According to DFT-r2SCAN, Ba1 Ce2 S5 Zn1 (I4/mcm, No. 140) has a computed electronic band gap of 0.56 eV.

Experimentally, LiRhGa2 (Fm-3m) has a band gap of 0 eV (a metal, no gap). According to DFT-PBE, Heusler LiRhGa2 has a computed electronic band gap of 0.00 eV.